Simulation summary

Q: What does GGA-PBE give for Cd$_{3}$AlGaSnO$_{8}$ (Cm, #8) (biaxially strained by +1% in the (010) plane)?
A: The a-axis length is 18.52 Å, the cell length b is 3.335 Å, the lattice constant c is 6.024 Å, the mass density is 6.123 g/cm^3, the mean distance to the closest neighbouring atom is 2.033 Å and the shortest Al nearest-neighbour distance is 1.903 Å.

Q: What does DFT-LDA give for B2 AgGd (Pm-3m)?
A: The a-axis length is 3.569 Å, the mass density is 9.685 g/cm^3 and the mean distance to the closest neighbouring atom is 3.091 Å.
In experiments on it, a = 3.672 Å (diffraction).

Q: What does r2SCAN meta-GGA give for TiMo2SiC4 (P3m1) (P3m1 order with 40% unlike pairs)?
A: The a-axis length is 3.196 Å, the lattice constant c is 11.08 Å, the mass density is 5.353 g/cm^3 and the mean distance to the closest neighbouring atom is 1.959 Å.

Q: What does r2SCAN meta-GGA give for C36 NbCo$_{2}$?
A: The a-axis length is 4.718 Å, the lattice constant c is 15.40 Å, the mass density is 9.431 g/cm^3, the mean distance to the closest neighbouring atom is 2.486 Å, the shortest Co nearest-neighbour distance is 2.340 Å and the distance from Co to its farthest first-shell neighbor is 2.379 Å.
In experiments on it, a = 4.74, c = 15.46 Å (C36).

Q: What does PBE+U give for EuRu$_{4}$Ni$_{5}$Si$_{4}$ (I4/mcm, #140)?
A: The a-axis length is 8.189 Å and the lattice constant c is 11.56 Å.

Q: What does GGA-PBEsol give for gamma-TiCu (P4/nmm, #129)?
A: The a-axis length is 3.077 Å, the lattice constant c is 5.843 Å, the mass density is 6.690 g/cm^3, the mean distance to the closest neighbouring atom is 2.566 Å, the shortest Cu nearest-neighbour distance is 2.525 Å and the distance from Cu to its farthest first-shell neighbor is 2.716 Å.
Measurements on it find a = 3.108, c = 5.887 Å (γ, tetragonal). Measurements on TiCu (amorphous) find a density of 6.25 g/cm³.

Task: estimate the GGA-PBE result for NiAgCu2In2 (P-6m2).
Answer: a-axis length 4.532 Å, lattice constant c 5.491 Å, mass density 8.899 g/cm^3, mean distance to the closest neighbouring atom 2.612 Å, shortest Cu nearest-neighbour distance 2.602 Å and distance from Cu to its farthest first-shell neighbor 2.988 Å

Task: estimate the GGA-PBEsol result for ordered Mg$_{0.5}$Zn$_{0.5}$O (R-3m, #166) (+2% uniaxial deformation along [0001]).
Answer: a-axis length 2.989 Å, lattice constant c 29.93 Å, mass density 5.236 g/cm^3, mean distance to the closest neighbouring atom 2.121 Å, shortest Mg nearest-neighbour distance 2.105 Å and distance from Mg to its farthest first-shell neighbor 2.121 Å

Q: What does GGA-PBE give for ordered In$_{0.5}$Ga$_{0.5}$N (P3m1, #156) (biaxially strained by +1% in the (0001) plane)?
A: The a-axis length is 3.432 Å, the lattice constant c is 5.531 Å, the mass density is 6.255 g/cm^3, the mean distance to the closest neighbouring atom is 2.025 Å, the shortest N nearest-neighbour distance is 1.949 Å and the distance from N to its farthest first-shell neighbor is 2.201 Å.

Task: estimate the GGA-PBE result for Ni$_{3}$SnPbS$_{2}$ (R-3m, #166) (biaxially strained by +3% in the (0001) plane).
Answer: a-axis length 5.693 Å, lattice constant c 13.58 Å, mass density 7.400 g/cm^3, mean distance to the closest neighbouring atom 2.370 Å, shortest Pb nearest-neighbour distance 2.797 Å and distance from Pb to its farthest first-shell neighbor 2.797 Å

Q: What does GGA-PBE give for ordered CdS$_{0.75}$Se$_{0.25}$ (R3m, #160) (biaxially strained by -1% in the (0001) plane)?
A: The a-axis length is 4.198 Å, the lattice constant c is 83.89 Å, the mass density is 4.862 g/cm^3, the mean distance to the closest neighbouring atom is 2.574 Å, the shortest S nearest-neighbour distance is 2.559 Å and the distance from S to its farthest first-shell neighbor is 2.571 Å.

Task: estimate the GGA-PBEsol result for Co$_{2}$GeS$_{2}$Se (P2$_{1}$, #4).
Answer: a-axis length 5.521 Å, cell length b 5.518 Å, lattice constant c 5.530 Å, mass density 6.577 g/cm^3, mean distance to the closest neighbouring atom 2.243 Å and angle β between the conventional lattice vectors a and c 91.50 °

Task: estimate the GGA-PBEsol result for Ca$_{2}$Ni$_{6}$P$_{5}$ (I4/mmm, #139) (under 6 GPa).
Answer: a-axis length 3.774 Å, lattice constant c 23.33 Å, mass density 5.867 g/cm^3, mean distance to the closest neighbouring atom 2.327 Å, shortest Ni nearest-neighbour distance 2.216 Å and distance from Ni to its farthest first-shell neighbor 2.669 Å

Q: What does GGA-PBE give for ordered In$_{0.75}$Ga$_{0.25}$P (P-4m2, #115) (biaxially strained by +0.8% in the (001) plane)?
A: The a-axis length is 4.161 Å, the lattice constant c is 11.63 Å, the mass density is 4.437 g/cm^3, the mean distance to the closest neighbouring atom is 2.523 Å, the shortest P nearest-neighbour distance is 2.445 Å and the distance from P to its farthest first-shell neighbor is 2.574 Å.

Task: estimate the GGA-PBE result for ordered Cs$_{0.5}$Rb$_{0.5}$ (P4/mmm, #123) (biaxially strained by -2.4% in the (001) plane) (remark: doubtful).
Answer: a-axis length 5.531 Å, lattice constant c 6.777 Å, mean distance to the closest neighbouring atom 5.175 Å, shortest Cs nearest-neighbour distance 5.175 Å and distance from Cs to its farthest first-shell neighbor 5.531 Å

Q: What does GGA-PBEsol give for AlB$_{2}$ (P6/mmm, #191)?
A: The a-axis length is 3.001 Å, the lattice constant c is 3.257 Å, the mass density is 3.177 g/cm^3, the mean distance to the closest neighbouring atom is 1.948 Å, the shortest B nearest-neighbour distance is 1.733 Å and the distance from B to its farthest first-shell neighbor is 1.733 Å.
Experiment gives it a = 3.009, c = 3.262 Å (AlB2 type) and a density of 3.17 g/cm³ (hexagonal, X-ray).

Q: What does PBE+D3(BJ) give for BiSb$_{3}$S$_{2}$Te$_{4}$ (R3m, #160) (biaxially strained by +2.4% in the (001) plane)?
A: The a-axis length is 4.280 Å, the lattice constant c is 56.06 Å, the mass density is 6.433 g/cm^3, the mean distance to the closest neighbouring atom is 2.940 Å, the shortest S nearest-neighbour distance is 2.749 Å and the distance from S to its farthest first-shell neighbor is 2.795 Å.

Task: estimate the GGA-PBEsol result for ordered Cd$_{0.2}$Zn$_{0.8}$O (Cm, #8) (biaxially strained by -0.8% in the (001) plane).
Answer: a-axis length 10.84 Å, cell length b 3.251 Å, lattice constant c 8.104 Å, mass density 6.011 g/cm^3, mean distance to the closest neighbouring atom 1.988 Å and shortest Zn nearest-neighbour distance 1.953 Å

Q: What does r2SCAN meta-GGA give for HfZr$_{4}$NbN$_{6}$ (Cm, #8) (biaxially strained by -1.5% in the (001) plane)?
A: The a-axis length is 16.41 Å, the cell length b is 3.166 Å, the lattice constant c is 5.639 Å, the mass density is 8.658 g/cm^3, the mean distance to the closest neighbouring atom is 2.227 Å and the shortest Nb nearest-neighbour distance is 2.222 Å.

Task: estimate the PBE+U result for Mn$_{2}$HfO$_{4}$ (P4$_{1}$22, #91).
Answer: a-axis length 6.386 Å and lattice constant c 8.947 Å

Task: estimate the GGA-PBEsol result for scheelite LaNbO$_{4}$ (biaxially strained by -3% in the (001) plane).
Answer: a-axis length 5.212 Å, lattice constant c 11.85 Å, mass density 6.105 g/cm^3, mean distance to the closest neighbouring atom 1.950 Å, shortest La nearest-neighbour distance 2.417 Å and distance from La to its farthest first-shell neighbor 2.498 Å
Measurements on unstrained LaNbO4 (monoclinic, C2/c) find a density of 5.906 g/cm³ (powder, X-ray density, XRD unit cell).

Task: estimate the GGA-PBE result for In2GaAlO6 (R3) (-2.4% uniaxial strain along [1-100]).
Answer: a-axis length 5.183 Å, lattice constant c 13.88 Å, mass density 6.409 g/cm^3, mean distance to the closest neighbouring atom 1.965 Å, shortest Al nearest-neighbour distance 1.888 Å and distance from Al to its farthest first-shell neighbor 2.036 Å

Q: What does PBE+U give for ZnCo$_{4}$O$_{7}$ (C2/c, #15)?
A: The a-axis length is 12.81 Å, the cell length b is 9.012 Å, the lattice constant c is 5.442 Å and the angle β between the conventional lattice vectors a and c is 107.0 °.

Q: What does GGA-PBE give for Fe$_{4}$CoPtNi$_{4}$ (Pm, #6) (biaxially strained by +4.5% in the (001) plane)?
A: The a-axis length is 4.599 Å, the cell length b is 2.695 Å, the lattice constant c is 10.20 Å, the mass density is 9.443 g/cm^3, the mean distance to the closest neighbouring atom is 2.503 Å and the shortest Ni nearest-neighbour distance is 2.481 Å.